DFT results

Formula	Symmetry	Method	net magnetization [μB/atom]	measured
L21 InTiAu2	-	r2SCAN meta-GGA	0.00	-
orthorhombic MoLa3O7	Cmcm	r²SCAN+U	0.00	-
inverse spinel Al2NiO4	P4_122	r²SCAN+U	0.00	-
AlCr5S8	F-43m	r2SCAN meta-GGA	1.21	-
cubic RuScBa2O6	Fm-3m	r2SCAN meta-GGA	0.00	-
tetragonal SrCu4TiO17P4	P42_12	r2SCAN meta-GGA	0.00	-
monoclinic NiSO4·H2O	C2/c	r²SCAN+U	0.00	-
monoclinic V3HfO9	Cc	r²SCAN+U	0.08	-
tetragonal VLi2SiO5	P4/nmm	r²SCAN+U	0.00	-
orthorhombic MnTe2	Pnnm	r2SCAN meta-GGA	0.00	-
AgCu2MnS4	I-42m	r2SCAN meta-GGA	0.25	-
Gd(OH)3	P63/m	r2SCAN meta-GGA	0.00	saturation moment per atom = 0.9986 μB (powder, in a saturating field, 2 K, SQUID magnetisation)
monoclinic CeKSiS4	P2_1/m	r²SCAN+rVV10	0.14	-
cubic CrCu3Se4	P-43m	r2SCAN meta-GGA	0.12	-
monoclinic WV3Se8	Cm	r²SCAN+rVV10	0.00	-
Gd5V2O12	C2	r²SCAN+U	0.42	-
orthorhombic NiBi2O6	Pnnm	r²SCAN+U	0.00	-
monoclinic MnBa3Sb2O9	C2/c	r²SCAN+U	0.00	-
YbPtSb	F-43m	r2SCAN meta-GGA	0.00	-
monoclinic PuNa5O6	C2/m	r2SCAN meta-GGA	0.08	-
KCo2Se2	I4/mmm	r2SCAN meta-GGA	0.00	-
orthorhombic Ti8BiO7	Cmmm	r2SCAN meta-GGA	0.06	-
trigonal IrCoBaO6	P312	r²SCAN+U	0.00	-
monoclinic FeFrCl3	C2/c	r²SCAN+U+rVV10	0.00	-